Simulation summary

We ran rSCAN on Ba3Zr2TiO9 in No. 164 and found that its calculated direct band gap is 3.169 eV.
When K2ZnZrO4 in No. 216 (P = 1.5 GPa) is calculated with PBE, the calculated direct band gap is 2.154 eV.
When α-calcium fluoride is calculated with HSEsol, the calculated direct band gap is 9.648 eV. Experiment gives it a smallest direct gap of 11.7 eV (fluorite, single crystal, Γ15-Γ1 interband transition, above exciton peak, reflection spectra).
When aluminum nitride (under biaxial strain of +1% in the (10-10) plane, other dimensions fixed) is calculated with B3LYP, the calculated direct band gap is 5.841 eV. Measurements on unstrained AlN (P63mc) find a band gap of 6.1 eV (direct).
We ran HSE06 on zinc-blende gallium nitride in No. 216 (P = 4.5 GPa) and found that its calculated direct band gap is 2.983 eV. Measurements on GaN (cubic, F-43m) at ambient pressure find a band gap of 3.3 eV.
When IrHf2NbO8 in Cmm2 (-1.2% uniaxial strain along [100]) is calculated with LDA, the calculated direct band gap is 0.576 eV.
We ran HSE06@PBE on SrAgOF in No. 129 (P = 8 GPa) and found that its calculated direct band gap is 1.772 eV.
When Na2ZnBr4 in No. 62 ((001) biaxial strain, ε = -2.25%) is calculated with GLLB-SC, the calculated direct band gap is 6.537 eV.
We ran GW (G₀W₀@PBE) on InGaN2 in No. 156 ([0001]–[1-100] shear strain: +1.2%) and found that its calculated direct band gap is 0.950 eV. When In0.5Ga0.5N (alloy, wurtzite, P63mc) is measured, the band gap is 1.75 eV (film, 295 K, optical absorption).
When 6H-SiC in P63mc (+3% uniaxial strain along [0001]) is calculated with PBE, the calculated direct band gap is 3.080 eV. As measured, unstrained SiC (cubic, F-43m) has a smallest direct gap of 6.0 eV (300 K).
We ran HSE06@PBE on a two-dimensional crystal of WMo2S6 (+1.6% in-plane biaxial strain) and found that its calculated direct band gap is 2.228 eV.
We ran PBE+D3 on rutile magnesium fluoride (under biaxial strain of +1.6% in the (001) plane, other dimensions fixed) and found that its calculated direct band gap is 6.688 eV. When unstrained MgF2 (P42/mnm) is measured, the optical gap is 11.8 eV (single crystal).